DFT results

crystal	space group	system	method	remark	result	experiment
YRh2Zn4 intermetallic	No. 136	(100) face, film thickness 11.0 Å	r²SCAN	-	mean NN distance 2.561 Å; geometric slab thickness excluding atomic radii 10.54 Å; minimum interatomic distance 2.423 Å	-
InGa3Al4As8 (indium gallium aluminum arsenide)	No. 5	-	HSE	-	mean separation ⟨d⟩ between arsenic and its 4 closest neighbors 2.482 Å	-
Sc6Ir5Pt intermetallic	No. 65	(010) face, film thickness 6.6 Å	GGA-PBEsol	-	D(E) averaged from about 0.2 eV below to about 0.2 eV above EF 0.558 states/eV per atom	-
ordered GaP0.25As0.75	No. 115	neutral P antisite on the As site (site 2 of 2), relative to the pure elements, supercell of 32 atoms	GGA-PBEsol	-	ΔEf -0.2 eV	-
Cl4Cs2I2Te	No. 139	-	optPBE-vdW	-	hole effective mass mh* harmonically averaged over directions 1.792 m₀	-
V2Se3 (vanadium selenide)	-	neutral vacant Se site (site 3 of 3) in a sheet, 30-atom simulation cell	r²SCAN	-	geometric thickness (center to center of the outermost atoms) 4.414 Å; mean outward displacement of first-shell atoms from the defect site 0.296 Å; largest host-atom relaxation distance 1.040 Å	-
Ag3Zn4Al2	C2/m	Pt substituting for Ag (next to 2 Ag, 4 Al and 6 Zn), 1 in 12	GGA-PBEsol	-	D(E) averaged from about 0.4 eV below to about 0.4 eV above EF 0.293 states/eV per atom	-
CaAu2Al intermetallic	No. 62	(100) face, film thickness 3.7 Å	vdW-DF2	doubtful: it includes the strain energy of another functional's geometry	surface energy 0.6 J/m2	-
AuBr4Cl2Cs2Cu(100) slab	No. 139	film thickness 7.5 Å	HSE	-	calculated Eg 1.9 eV	-
InGaAlP3 (indium gallium aluminum phosphide)	No. 36	-	SevenNet-l3i5 (machine-learned potential)	-	heat of formation -0.4 eV/atom	-
Mg2NiO3 (magnesium nickel oxide)	No. 164	neutral vacant Mg site, 54-atom simulation cell	PBEsol+U	-	total magnetization of the cell 16 Bohr magnetons; largest single-site spin moment (m_max) 1.766 Bohr magnetons	-
LaY2In3Se6 (lanthanum yttrium indium selenide)	No. 12	-	r²SCAN	-	heat of formation -1.5 eV/atom	-
As5Ga6Sb	No. 156	neutral O interstitial, 36-atom simulation cell	r²SCAN	-	largest host-atom relaxation distance 0.575 Å	-
Ga2La6NO	No. 225	neutral vacant La site, 30-atom simulation cell	HSE	-	D(E) averaged from about 0.4 eV below to about 0.4 eV above EF 0.452 states/eV per atom	-
W2TiSiC4	P3m1	-	r2SCAN+SOC	doubtful: it includes the strain energy of another functional's geometry	heat of formation 0.1 eV/atom	-
ZrGe2O6	-	(10-11) film, about 12 Å thick (on the ordered crystal's own axes)	LDA	-	electron affinity χ 4.4 eV	-
metallic rhodium	-	-	GGA-PBEsol	-	calculated Eg 0.0 eV	band gap 0 eV (a metal, no gap)
Zr8Zn3CdO2 (zirconium zinc cadmium oxide)	No. 1	-	r²SCAN	-	crystal density 7.043 g/cc; mean NN distance 2.359 Å; unit-cell parameter a 5.906 Å; lattice parameter b 6.756 Å; cell parameter along the c axis 6.896 Å; mean shortest distance from Zn to any other atom 2.535 Å	-
MgCuP (magnesium copper phosphide)	No. 189	(10-10) face, film thickness 5.4 Å	r²SCAN	-	mean NN distance 2.419 Å; geometric slab thickness excluding atomic radii 4.264 Å; minimum interatomic distance 2.315 Å	-
AsFe3P2Ti3	No. 189	-	MACE-MPA-0 (machine-learned potential)	-	heat of formation -0.9 eV/atom	-
Zr2Ge	I4/mmm	-	optPBE-vdW	doubtful: it includes the strain energy of another functional's geometry	heat of formation -0.7 eV/atom	-
ordered Ga0.25Al0.75As	No. 160	-	HSE	-	calculated widest band gap in the vicinity of the Fermi level 1.912 eV; calculated HOMO-LUMO gap 1.912 eV	Ga0.25Al0.75As (alloy, F-43m): band gap 2.0 eV (300 K, indirect, Schottky barrier photoresponse)
In4NP3	-	(11-20) surface slab, thickness ≈ 10 Å, As substituted for the outermost P	HSE	-	calculated lowest direct bandgap 1.249 eV	-
TaSe4 (tantalum selenide)	No. 124	(110) face, film thickness 16.7 Å	GGA-PBEsol	-	D(E) averaged from about 0.2 eV below to about 0.2 eV above EF 0.290 states/eV per atom	-